Simulation summary

Task: estimate the GGA-PBEsol result for K3Re2OBr10 in I4/mmm, #139.
Answer: cell volume per atom 30.1 Å³/atom

Q: What does DFT-LDA give for ordered TiSnS3.5Se0.5 in P3m1, #156 (uniaxial ε_[1-100] = +2.4%, ε⊥ = 0)?
A: The elastic strain energy is 4.768 meV atom⁻¹ and the σ (uniaxial, tension positive) is 3.100 GPa.

Task: estimate the GGA-PBE result for VNI in Cmmm, #65 (pressure: 6 GPa).
Answer: net magnetic moment μ 0.18 μB per atom

Q: What does PBE+SOC give for ordered Si0.1Ge0.9 in Imm2, #44 (remark: doubtful: it includes the strain energy of another functional's geometry)?
A: The E_f is 0.02 eV/atom.

Q: What does PBE+D3 give for ZnSnPAs in I212121 (remark: doubtful: it includes the strain energy of another functional's geometry)?
A: The E_f is -0.22 eV/atom.

Task: estimate the GGA-PBEsol result for beta-GaSe in P6_3/mmc, #194 (+1.6% isotropic strain within the (0001) plane).
Answer: calculated direct band gap 0.400 eV
Experimentally, unstrained GaSe (P63/mmc) has a smallest direct gap of 1.97 eV (powder, diffuse reflectance).

Q: What does vdW-DF give for ordered AlP0.5As0.5 in Cm, #8 (remark: doubtful)?
A: The electron band mass is 0.34 m_e.

Q: What does r2SCAN meta-GGA give for Hf3Bi in P63/mmc (on the lattice of Ti3Bi)?
A: The DOS within ~0.2 eV of EF is 0.944 states/eV per atom.